Simulation summary

[DFT (PBE)] Ge1 O6 Si2 [C2], -0.75% [100] uniaxial strain: volume = 13.6 A^3/atom
[r2SCAN+D3(BJ)] TaMo3S8 [P-6m2], -1.5% biaxial strain in the (0001) plane: volume = 17.8 A^3/atom
[PET-MAD-S 1.6 (machine-learned potential)] orthorhombic Ba2LaCu3O7: volume = 13.7 A^3/atom
[DFT (PBE)] high-temperature clinoenstatite (MgSiO3) [C2/c], -0.5% (010) biaxial strain: volume = 10.4 A^3/atom [measured: unstrained MgSiO3 (Pbca): volume = 10.42 Å³/atom (diffraction)]
[r2SCAN+D3(BJ)+SOC] Ta3NbC4 [Pm-3m]: volume = 11.0 A^3/atom
[SevenNet-0 (machine-learned potential)] GaAl2P2As [Cm], +2% biaxial strain in the (001) plane: volume = 22.2 A^3/atom
[PET-OMAD-S (machine-learned potential)] Mn2 Nb2 Sc1 Ta1 [Imm2], at 10 gigapascals: volume = 15.0 A^3/atom
[PET-OMAD-S (machine-learned potential)] Al1 La1 O3 [I4/mcm]: volume = 11.0 A^3/atom [measured: Al1 La1 O3 (Pm-3m): volume = 11.11 Å³/atom (diffraction)]